Simulation summary

[LDA] ordered Mg₀.₅Hg₀.₅Te (Amm2): mean atomic volume = 33.3 A^3/atom
[r²SCAN] GdScO₃ (gadolinium scandium oxide) (P6₃/mmc): mean atomic volume = 13.9 A^3/atom [measured: GdScO3 (Pnma): volume 12.47 Å³/atom (diffraction)]
[HSE06] Ba2SeH2 (I4/mmm): mean atomic volume = 24.2 A^3/atom
[r²SCAN+D3(BJ)] Ta₂MoS₂Se₄ (P3m1): mean atomic volume = 21.3 A^3/atom
[GFN1-xTB (tight binding)] ordered Si₀.₁₂₅Ge₀.₈₇₅ (P4̄m2), at 6 GPa: mean atomic volume = 22.4 A^3/atom
[r²SCAN] intermetallic Mg₂Zr₂Mn (I4/mmm): mean atomic volume = 20.4 A^3/atom
[rVV10] C₆H₁₂N₃OP (R3m), at 2 GPa: mean atomic volume = 7.2 A^3/atom [measured: C6H12N3OP (R3m) at ambient pressure: volume 7.89 Å³/atom (diffraction)]
[r²SCAN] K₃InH₂F₄ (C2/m): mean atomic volume = 17.8 A^3/atom
[PET-MAD-S 1.6+D3(BJ) (machine-learned potential)] ordered WSe₁.₂₅S₀.₇₅ (Cm): mean atomic volume = 19.8 A^3/atom
[r²SCAN+D3(BJ)] intermetallic Sr₂AgAuBi₂ (P4̄m2): mean atomic volume = 29.8 A^3/atom
[BEEF-vdW] intermetallic FeIr₂Al₄ (P4/mmm): mean atomic volume = 14.6 A^3/atom
[SCAN] intermetallic BaAuBi (P6₃/mmc): mean atomic volume = 32.4 A^3/atom [measured: volume 31.84 Å³/atom (diffraction)]
[PBEsol] Ir₄Zn₃Si (iridium zinc silicide) (I4/mmm): mean atomic volume = 13.2 A^3/atom
[MACE-MPA-0 (machine-learned potential)] In2Ga2GeO8 (C2/m): mean atomic volume = 13.0 A^3/atom
[PET-MAD-S 1.6 (machine-learned potential)] tetragonal Cu₃AsS₄, at 3 GPa: mean atomic volume = 17.5 A^3/atom [measured: Cu3AsS4 (Pmn21) at ambient pressure: volume 18.46 Å³/atom (diffraction)]
[r²SCAN+rVV10] 1T-NbSe₂, -1.2% uniaxial strain along [11-20]: mean atomic volume = 21.9 A^3/atom [measured: unstrained NbSe2 (P-6m2): volume 22.24 Å³/atom (diffraction)]